compound & space group & system & method & remark & result & observed \\
\hline
HfTe & - & thin (11-20)-oriented layer, thickness: approx. 7 Å & optB86b-vdW & - & valence band maximum below the vacuum level 3.88 eV & - \\
HfBiTe & R-3m & sheet, 1 layer & rev-vdW-DF2 & - & DOS near EF (about ±0.2 eV) 0.484 states/eV per atom & - \\
ScPtGa & No. 62 & - & r2SCAN meta-GGA & - & cell parameter a 6.335 Å; b lattice parameter 4.342 Å; c 7.520 Å; ρ 9.946 g/cm³; mean nearest-neighbour (NN) spacing 2.615 Å; shortest interatomic distance d_min 2.528 Å & a = 6.308, b = 4.334, c = 7.514 Å (Guinier powder XRD, on the paper's own axes) \\
Sr3Ga3Ge2TaO14 & P321 & Fe substituting for Ge, 1 in 4 & r2SCAN meta-GGA & - & total spin moment per cell 4 μB; max. atomic spin moment ms 2.985 μB & - \\
HfZrTiTe₆ & No. 156 & substitutional Bi on the Hf site (Bi_Hf), 1-in-4 replacement & rVV10 & - & DOS near EF (about ±0.4 eV) 0.449 states/eV per atom & - \\
NbRh & No. 10 & - & OFR2 & - & DOS near EF (about ±0.4 eV) 0.970 states/eV per atom & - \\
TiMoPt₂Al₄ & No. 25 & - & EAM (force field) & - & atomic volume 16.1 A^3/atom & - \\
AlB2-type yttrium diboride & - & - & DFT-LDA & doubtful: it includes the strain energy of another functional's geometry & formation enthalpy -0.63 eV/atom & - \\
ScAgGa & P63/mmc & - & PET-MAD-S 1.6 (machine-learned potential) & - & bulk elastic modulus 88 GPa & - \\
CaPtGa2 & - & (010) film, about 10 Å thick, with Ba for the outermost Ca & HSE06 hybrid DFT & - & work function Φ 1.75 eV & - \\
Pb₃Sn₂STe₄ & No. 160 & (11-20) face, film thickness 4.4 Å & GGA-PBEsol & - & conduction band minimum below the vacuum level 3.63 eV & - \\
Rb₂K₂CdP₂ & No. 166 & (11-20) face, film thickness 8.7 Å & SG4 & - & conduction band minimum below the vacuum level 2.22 eV & - \\
CaPt₂AlSi & No. 129 & - & r2SCAN meta-GGA & - & formation enthalpy -1.09 eV/atom & - \\
MgZnSn₂P₄O₁₆ & No. 12 & - & r2SCAN meta-GGA & - & calculated Eg 3.60 eV & - \\
Sn₂Si₆C₇Ge & No. 160 & neutral Sn vacancy defect (Vac_Sn) (site 1 of 2), 48-atom supercell, elemental reference states & DFT-LDA & - & defect formation energy 4.58 eV & - \\
Ta₄Mo & No. 139 & (101) face, film thickness 9.5 Å & DFT-LDA & - & DOS near EF (about ±0.2 eV) 1.041 states/eV per atom & - \\
LaAu2ZnAl & I-4m2 & - & HSE06 hybrid DFT & doubtful: it includes the strain energy of another functional's geometry & formation enthalpy -0.68 eV/atom & - \\
Ir₃Si₂ & No. 164 & - & optB86b-vdW & - & DOS near EF (about ±0.2 eV) 0.204 states/eV per atom & - \\
Mg6AgAl & I4/mmm & (100) surface, 6.7 Å film & r2SCAN meta-GGA & - & surface energy γ 0.82 J m⁻² & - \\
CaRhN & No. 131 & substitutional Ga on the Rh site (Ga_Rh), 1-in-8 replacement & HSE06 hybrid DFT & - & substitution energy E_sub 0.67 eV & - \\
HfNiSi & No. 166 & (10-11) face, film thickness 3.5 Å & GGA-PBEsol & - & work function Φ 3.76 eV & - \\
RbCl₂F & No. 8 & (010) face, film thickness 9.2 Å & GGA-PBEsol & - & conduction band minimum below the vacuum level 3.60 eV & - \\
Co5Pt2 & C2/m & (001) surface, 11.4 Å film & HSEsol & - & DOS near EF (about ±0.2 eV) 0.287 states/eV per atom; spin polarisation near the Fermi level -28.72 %; max. atomic spin moment ms 2.342 μB & - \\
Sc₂Rh₄Zn₂B & No. 139 & - & r2SCAN meta-GGA & - & cell parameter a 5.879 Å; c 7.379 Å; ρ 8.374 g/cm³; mean nearest-neighbour (NN) spacing 2.236 Å; mean nearest-neighbour distance of Zn 2.144 Å & - \\